DFT results

According to DFT (LDA), CdI2-type HfS2 has an average volume per atom of 20.7 Å3/atom. At the SevenNet-l3i5 (machine-learned potential) level, CaGeN2 (I-42d) shows an average volume per atom of 13.5 Å3/atom. According to DFT (LDA), 2H-SnS2 has an average volume per atom of 21.7 Å3/atom. At the PET-OMat-S+D3(BJ) (machine-learned potential) level, HfSn2Se6 (#12) shows an average volume per atom of 25.4 Å3/atom. According to DFT-r2SCAN, MoPb2 (#180) has an average volume per atom of 22.1 Å3/atom. At the DFT-PBE level, zinc-blende GaN (F-43m) shows an average volume per atom of 11.8 Å3/atom. In the lab, GaN (P63mc) shows a volume of 11.52 Å³/atom (diffraction). According to DFT-PBE, YGaInN3 (#9) has an average volume per atom of 15.1 Å3/atom. At the SevenNet-0 (machine-learned potential) level, Ag2S (#63) shows an average volume per atom of 22.1 Å3/atom. When Ag2S (P21/c) is measured, the volume is 18.93 Å³/atom (diffraction). According to DFT-PBE, SnSi5 (#38) has an average volume per atom of 22.6 Å3/atom. According to BLYP, Cu2AlInF8 (#71) has an average volume per atom of 14.2 Å3/atom. At the DFT-r2SCAN level, MgZnSc4S8 (F-43m) shows an average volume per atom of 21.2 Å3/atom. At the rev-vdW-DF2 level, Hf3ZrS8 (P2/m) shows an average volume per atom of 21.6 Å3/atom. According to SevenNet-l3i5 (machine-learned potential), InAlO3 (R32) has an average volume per atom of 10.9 Å3/atom. At the DFT-PBE level, Sc2SeTe2 (#187) shows an average volume per atom of 30.7 Å3/atom. According to DFT-PBE, rock-salt HfC has an average volume per atom of 12.6 Å3/atom. At the Stillinger-Weber (force field) level, CdHg2Zn3Se3Te3 (#157) shows an average volume per atom of 27.7 Å3/atom.